Q: What does DFT-HSE06 give for CaAg₄P₂ (No. 65)?
A: The density of states within about 0.2 eV of the Fermi level is 0.191 states/eV per atom.

Q: What does DFT-r2SCAN give for TiZn2Ge (P4/mmm)?
A: The density of states within about 0.2 eV of the Fermi level is 0.298 states/eV per atom, the mean Fermi velocity is 6.470 10⁵ m/s, the Drude plasma energy (mean over directions) is 5.244 eV, the Drude plasma energy (in the basal plane) is 5.459 eV, the Drude plasma energy (along c) is 4.783 eV and the resistivity times mean free path, ρλ (mean over directions) is 14.20 10⁻¹⁶ Ω m².

Q: What does DFT (LDA) give for Ga₂Al₂N₃Sb (No. 8)?
A: The density of states within about 0.2 eV of the Fermi level is 0.191 states/eV per atom.

Task: estimate the DFT-r2SCAN result for CdCu₂Zn₂Se₅ (No. 160).
Answer: density of states within about 0.2 eV of the Fermi level 0.481 states/eV per atom

Task: estimate the DFT-PBEsol result for YbMg2Sb2 (P-3m1).
Answer: density of states within about 0.2 eV of the Fermi level 2.663 states/eV per atom

Q: What does DFT (LDA) give for NiSi2 (Fm-3m) (+1% biaxial strain in the (001) plane)?
A: The density of states within about 0.2 eV of the Fermi level is 0.294 states/eV per atom, the mean Fermi velocity is 6.680 10⁵ m/s, the Drude plasma energy (mean over directions) is 5.673 eV, the Drude plasma energy (in the basal plane) is 5.757 eV, the Drude plasma energy (along c) is 5.502 eV and the resistivity times mean free path, ρλ (mean over directions) is 12.41 10⁻¹⁶ Ω m².
Experimentally, unstrained NiSi2 (Fm-3m) has a plasma energy of 4.6 eV (Drude fit to optical constants). Experimentally, unstrained NiSi2 (Fm-3m) has a plasma energy of 4.6 eV.

Task: estimate the DFT (LDA) result for BaNi₃Ga₂ (No. 191).
Answer: density of states within about 0.2 eV of the Fermi level 0.402 states/eV per atom

Task: estimate the HSEsol+SOC result for ScNi₂Al (No. 123).
Answer: density of states within about 0.2 eV of the Fermi level 0.406 states/eV per atom and mean Fermi velocity 6.488 10⁵ m/s

Q: What does rMS-RPBEl give for Zr₃NiCu₂Al₃ (No. 189)?
A: The density of states within about 0.2 eV of the Fermi level is 0.520 states/eV per atom.

Task: estimate the DFT-PBEsol result for Zr8AlIn (P4/m).
Answer: density of states within about 0.2 eV of the Fermi level 1.097 states/eV per atom

Task: estimate the r²SCAN+rVV10 result for CuAl2-type Fe₂B (at 8 GPa).
Answer: density of states within about 0.2 eV of the Fermi level 0.479 states/eV per atom, spin polarisation near the Fermi level -46.62 % and largest spin moment on one atom 2.389 μB
In experiments on Fe2B (tetragonal CuAl2-type, I4/mcm) at ambient pressure, the ordered moment is 1.9 μB (for Fe).

Q: What does r²SCAN-L give for Nb₂V₃Al (No. 166) (+2.4% biaxial strain in the (11-20) plane)?
A: The density of states within about 0.2 eV of the Fermi level is 1.063 states/eV per atom.

Task: estimate the HSE12s result for Ti2CuIn (P4/mmm).
Answer: density of states within about 0.2 eV of the Fermi level 0.494 states/eV per atom, spin polarisation near the Fermi level 9.41 % and largest spin moment on one atom 1.121 μB

Q: What does r²SCAN+SOC give for NiIr₃ (No. 221) (remark: doubtful)?
A: The density of states within about 0.2 eV of the Fermi level is 0.928 states/eV per atom.

Task: estimate the LDA+SOC result for AgZrPd2 (P4/mmm) (on the lattice of MgZrPd2).
Answer: density of states within about 0.2 eV of the Fermi level 0.687 states/eV per atom and mean Fermi velocity 3.963 10⁵ m/s

Q: What does DFT-r2SCAN give for Ir₄NiSi₂ (No. 166) (+3% biaxial strain in the (0001) plane)?
A: The density of states within about 0.2 eV of the Fermi level is 0.599 states/eV per atom, the energy relative to the unstrained cell is 35.88 meV/atom and the mean in-plane stress, positive in tension is 13.52 GPa.

Task: estimate the v2-sregTM result for MoV₃C₄ (No. 25).
Answer: density of states within about 0.2 eV of the Fermi level 0.718 states/eV per atom

Q: What does DFT-PBEsol give for BaAuZnIn (No. 160)?
A: The density of states within about 0.2 eV of the Fermi level is 0.733 states/eV per atom, the mean Fermi velocity is 3.895 10⁵ m/s, the shear modulus (Hill average) is 18.83 GPa, the Young's modulus (Hill average) is 50.02 GPa, the elastic constant C11 is 92.39 GPa and the elastic constant C12 is 45.36 GPa.

Task: estimate the r²SCAN+rVV10 result for Nb₅Cr (No. 65) (at 10 GPa).
Answer: density of states within about 0.2 eV of the Fermi level 1.146 states/eV per atom

Q: What does DFT-r2SCAN give for Nb₂CuCS₂ (No. 156)?
A: The density of states within about 0.2 eV of the Fermi level is 0.247 states/eV per atom.

Task: estimate the DFT-HSE06 result for L12 ZrRh₃ (+2.4% biaxial strain in the (111) plane).
Answer: density of states within about 0.2 eV of the Fermi level 0.582 states/eV per atom, mean Fermi velocity 6.025 10⁵ m/s, energy relative to the unstrained cell 24.51 meV/atom and mean in-plane stress, positive in tension 10.38 GPa

Q: What does r²SCAN+SOC give for D022 TaPd₃ (No. 139) (+2.4% uniaxial strain along [100])?
A: The density of states within about 0.2 eV of the Fermi level is 0.345 states/eV per atom, the mean Fermi velocity is 5.434 10⁵ m/s, the energy relative to the unstrained cell is 4.247 meV/atom and the uniaxial stress, positive in tension is 3.747 GPa.

Task: estimate the HSEsol result for Tl₂Ga₂AlAs₅ (No. 160) (on the lattice of Tl2Ga2AlSb5).
Answer: density of states within about 0.2 eV of the Fermi level 0.043 states/eV per atom

Task: estimate the DFT-HSE06 result for AlB2-type MgB₂ (-1.5% uniaxial strain along [11-20]) (remark: doubtful: the cell isn't fully relaxed).
Answer: density of states within about 0.2 eV of the Fermi level 0.183 states/eV per atom, mean Fermi velocity 9.564 10⁵ m/s, energy relative to the unstrained cell 1.849 meV/atom and uniaxial stress, positive in tension -5.692 GPa